* tetragonal beryllium orthosilicate (No. 82): DFT-r2SCAN net magnetization 0.00 Bohr magnetons per atom
* monoclinic calcium monoaluminate (No. 11), element: Ca, temperature: 1200, vacancies: 2: PET-MAD, by classical dynamics (remark: an upper limit) log10 of the Ca tracer diffusion coefficient (or its upper bound) at 1200 K with 2% Ca vacancies, from MD with a universal interatomic potential -6.15 cm²/s, log10 partial ionic conductivity of calcium at 1200 K with 2% of Ca sites unoccupied (MD with a universal ML force field, value or upper bound) -1.26 S/cm
* tetragonal NaTlF4 (sodium thallium fluoride) (No. 123): DFT-r2SCAN volume 12.9 Å³ per atom
* tetragonal Ba2Sr2Nb3O10 (barium strontium niobium oxide) (No. 139), (001)-oriented surface: r2SCAN+rVV10 E_surf 0.98 J m-2
* 10^16.75 cm⁻³ Na-doped CdTe from growth at 1000 °C and anion share 0.8: VASP (PBEsol with hybrid band edges) log10 of the hole concentration in cm⁻³ 17.41, acceptor ionization energy 0.0498 eV, solid solubility as log10(atoms/cm³) 20.75, dopant chemical potential relative to saturation -0.891 eV
* tetragonal HgCo2S2 (mercury cobalt sulfide) (No. 139): DFT-PBE volume 22.7 Å³ per atom
* monoclinic PbInF7 (lead indium fluoride) (No. 14): r2SCAN+rVV10 (remark: or more) largest principal effective mass of holes 50 m_e
* orthorhombic La-Pd-Ag compound La2PdAg (No. 38): DFT-PBEsol net magnetization 0.00 Bohr magnetons per atom
* tetragonal Th2GaAs (thorium gallium arsenide) (No. 123): DFT-r2SCAN net magnetization 0.00 Bohr magnetons per atom
* dolomite-type barium titanium borate: DFT-r2SCAN volume 12.0 Å³ per atom [experimental value: volume = 11.92 Å³/atom (diffraction)]
* tetragonal UWO6 (uranium tungsten oxide) (No. 75): DFT-r2SCAN calculated E_gap 2.13 eV
* NaAs4O6Cl (P6/mmm): optB86b-vdW formation energy from the elements -1.37 eV per atom
* rhombohedral Sc-Co-Ni compound ScCoNi (No. 160): DFT-r2SCAN (remark: the magnetic order is undecided) net magnetization 0.40 Bohr magnetons per atom
* Be2PoTe (R3m): r2SCAN+rVV10 net magnetization 0.00 Bohr magnetons per atom
* rhombohedral CoRhO3 (cobalt rhodium oxide) (No. 161): DFT-r2SCAN volume 9.5 Å³ per atom
* tetragonal Sr-Pt-Al compound SrPtAl (001) surface (No. 129): r2SCAN+rVV10 E_surf 0.46 J m-2